Computed values

When TaMoRuCo4Rh (Amm2) (+1.5% uniaxial strain along [100]) is calculated with DFT-r2SCAN, the longest Mo–X distance (X = first-shell neighbor) is 2.677 angstrom and the mean ε_trans is -0.364 %.

When rhombohedral Bi is calculated with DFT-PBEsol, the average volume per atom is 34.4 Å³/atom. Experiment gives it a volume of 35.38 Å³/atom (diffraction).

When monoclinic ordered Zr0.5Ti0.5N (C2) (-4.5% isotropic strain within the (010) plane) is calculated with r2SCAN+SOC, the density of states within about 0.4 eV of the Fermi energy is 0.358 states/eV per atom.

When Hf4CoP (P4/mcc) (-2.25% uniaxial strain along [001], other dimensions held) is calculated with optB88-vdW, the density of states within about 0.4 eV of the Fermi energy is 0.881 states/eV per atom.